First-principles data

SnZnS2 [P-6m2] | LDA (remark: without LO-TO splitting) | ω_max(Γ) 376 cm-1
tetragonal Ba2TiZrO6 [P4/mmm], +2% uniaxial strain along [100], other dimensions held | PET-OMAD-S (machine-learned potential) | E_strain 4.840 meV per atom | tension-positive uniaxial stress 5.604 GPa
trigonal CrTaNb4N6 [P3m1] | GGA-PBEsol | magnetic moment per atom 0.04 Bohr magnetons per atom
monoclinic Hf3Si3N8 [C2] | GGA-PBE | electron band mass 0.67 m₀
Al6PAs3Sb2 [Cm], at 2 GPa | GGA-PBE | lattice parameter along the a axis 17.80 Å | b-axis lattice constant 4.102 Å | c-axis lattice parameter 8.224 Å | D_calc 3.758 g cm⁻³ | mean nearest-neighbour distance 2.465 Å | smallest first-neighbour distance of antimony 2.610 Å
Sn3GeO8 [C2/m] | GGA-PBE | lattice parameter along the a axis 9.440 Å | b-axis lattice constant 6.328 Å | c-axis lattice parameter 4.767 Å | D_calc 6.494 g cm⁻³ | mean nearest-neighbour distance 1.990 Å | conventional unit-cell parameter β 90.23 °
hexagonal argentous oxide [P-3m1] | r²SCAN (remark: without LO-TO splitting) | ω_max(Γ) 327 cm-1 [experimental value: Ag2O (Pn-3m): highest zone-centre phonon = 540 cm⁻¹ (powder, 300 K, far-infrared absorption)]
Sn3Al [P-6m2] | GGA-PBE | cell volume per atom 25.3 Å³/atom
rhombohedral GaAlAsSb [R3m] | LDA | lowest optical phonon frequency at Γ (imaginary shown as negative) 57.34 cm-1
hexagonal V2InC [P6_3/mmc], -3% biaxial strain in the (0001) plane | GGA-PBEsol | cell volume per atom 12.4 Å³/atom
trigonal Ga2AlAs3 [P3m1] | HSE06@PBE | calculated Eg^dir 1.731 eV
AgF2 [P42/mnm] | r2SCAN+rVV10 (remark: doubtful: it includes the strain energy of another functional's geometry) | E − E(P21/c) 15.18 meV per atom
LiCa4GaAs4 [Cm], +1.6% uniaxial strain along [001] | GGA-PBE | lowest optical phonon frequency at Γ (imaginary shown as negative) 77.89 cm-1
CuAu-ordered InGaP2 [P-4m2], +3% biaxial strain in the (001) plane | GW (G0W0 from PBEsol) | calculated band-gap energy 1.09 eV [experimental value: unstrained InGaP2 (phase not stated): band gap = 1.86 eV (lattice-matched to GaAs; varies with ordering)]
orthorhombic calcium dihydride, -0.8% biaxial strain in the (010) plane | PBE+D3(BJ) | E_strain 0.482 meV per atom | average of the two in-plane principal stresses (tension taken as positive) -0.857 GPa
monoclinic ordered In0.75Ga0.25P [Cm] | GGA-PBE | cell volume per atom 25.0 Å³/atom